{"compound": "CdAsP", "space_group": "No. 95", "method": "r²SCAN+rVV10", "ΔE_f [eV per atom]": -0.15}
{"compound": "CsLa2CuSe6", "space_group": "No. 15", "method": "r²SCAN+rVV10", "net magnetization [μ_B/atom]": 0.00}
{"compound": "CoRuP", "space_group": "Pnma", "method": "LDA", "net magnetization [μ_B/atom]": 0.00}
{"compound": "RbFeF3", "space_group": "No. 65", "expt.": "RbFeF3 (Pm-3m): Curie-Weiss temperature = -88 K", "method": "r²SCAN+U fit to orders", "width of the magnon spectrum from mapping the energies of magnetic orders onto a spin model [meV]": 18, "Curie–Weiss temperature Θ_CW from exchange parameters fitted to magnetic orderings [K]": -151, "spin-wave speed c from a spin model fitted to the energies of magnetic orderings [km/s]": 6.8, "MFA antiferromagnetic transition temperature T_N by energy-mapping analysis [K]": 141}
{"compound": "Cu2TiCl6", "space_group": "R-3", "method": "HSE06", "theoretical electronic band gap [eV]": 1.89}
{"compound": "C-type aluminum metaphosphate", "system": "compare: mixture", "expt.": "volume = 11.39 Å³/atom (diffraction)", "method": "LDA", "volume in the local-density approximation [A^3/atom]": 11.17, "E_form calculated within the LDA [eV per atom]": -2.700}
{"compound": "ordered K0.5Li0.5F", "space_group": "No. 122", "method": "HSE06", "theoretical electronic band gap [eV]": 8.74}
{"compound": "BiMg2AlO6", "space_group": "No. 5", "method": "r²SCAN", "net magnetization [μ_B/atom]": 0.00}